| Crystal | Space group | System | Theory | Remark | High-frequency relative permittivity | measured |
|---|---|---|---|---|---|---|
| zabuyelite (Li2CO3) | C2/c | - | r2SCAN+D3 | - | 2.36 | - |
| BaTi5O11 | P21/c | - | DFT (LDA) | - | 6.02 | - |
| alpha-trisodium hexafluoroaluminate | - | - | DFT (LDA) | - | 1.95 | - |
| trigonal Nb4Sr5O15 | P-3c1 | geometry: r2SCAN-rVV10 | DFT-r2SCAN | - | 4.51 | - |
| orthorhombic CuGeO3 | Pmma | - | RPBE | it relaxed far from the starting structure | 4.23 | electronic permittivity = 3 (along y) |
| CdCl2-type nickel diiodide | R-3m | - | B3LYP | it relaxed far from the starting structure | 3.71 | - |
| orthorhombic monocalcium gallate | Pna21 | - | revPBE | - | 3.49 | - |
| orthorhombic YFO | - | - | BLYP | - | 11.8 | - |
| rock-salt NaF | Fm-3m | - | revPBE | - | 1.82 | electronic permittivity = 1.75 (low temperature) |
| cubic BaZrO3 | Pm-3m | - | PBE0 | - | 4.22 | electronic permittivity = 4 |
| wurtzite zinc(II) sulfide | P63mc | - | BLYP | - | 5.90 | ZnS (sphalerite, F-43m): electronic permittivity = 5.2 |
| h-yttrium indate | - | - | PBE+D3 | - | 4.44 | - |
| kyawthuite (bismuth antimonate) | - | - | r2SCAN0 | - | 4.38 | - |
| hambergite (Be2BO4H) | - | - | DFT-r2SCAN | - | 2.54 | - |
| BN | F-43m | on the r2SCAN structure | r2SCAN with independent particles and r2SCAN's gap | - | 4.42 | electronic permittivity = 4.5 (cubic, 300 K) |
| Sr(N3)2 | Fddd | - | DFT-PBEsol | - | 3.04 | - |
| orthorhombic barium sulphate | Pnma | - | revPBE | - | 2.73 | - |
| cubic Ti4CdCu3O12 | Im-3 | structure optimized with r2SCAN+U | DFT-HSE06 | on the structure from r²SCAN+U | 6.00 | - |
| orthorhombic magnesium metaniobate | Pbcn | - | PBE+D3 | - | 4.89 | - |
| Sr2AlNbO6 | Fm-3m | - | revPBE+D3 | - | 4.56 | - |
| Ca2AlNbO6 | P21/c | - | HSEsol | - | 4.02 | - |
| Ba2TiGe2O8 | Cmm2 | - | DFT (LDA) | - | 3.59 | - |
| zinc-blende aluminium arsenide | F-43m | - | DFT-HSE06 | - | 8.17 | electronic permittivity = 8.16 (sphalerite, extrapolated to high frequency) |
| rock-salt NaCl | Fm-3m | - | BLYP | - | 2.43 | electronic permittivity = 2.33 |
| spinel cadmium thiochromite | Fd-3m | - | DFT-PBEsol | - | 11.0 | electronic permittivity = 7.84 (spinel, 300 K) |
| rutile ZnF2 | P42/mnm | - | r2SCANh | - | 2.33 | - |
| Mg4Nb2O9 | P-3c1 | - | DFT-PBE | - | 4.05 | - |
| orthorhombic bismuth orthotantalate | Pnna | - | r2SCAN+D3 | - | 5.39 | - |
| rock-salt muriate of potash | Fm-3m | geometry: r2SCAN-rVV10 | DFT-PBEsol | on the structure from r²SCAN+rVV10 | 2.39 | electronic permittivity = 2.13 (NaCl type) |
| rock-salt MgS | Fm-3m | - | r2SCAN+D3 | - | 4.91 | electronic permittivity = 5.11 (rock-salt) |
| monoclinic barium diazide | P21/m | - | r2SCAN+D3 | - | 2.96 | - |
| rock-salt lithium fluoride | - | - | HSE06+D3 | - | 1.98 | electronic permittivity = 1.92 (rock salt) |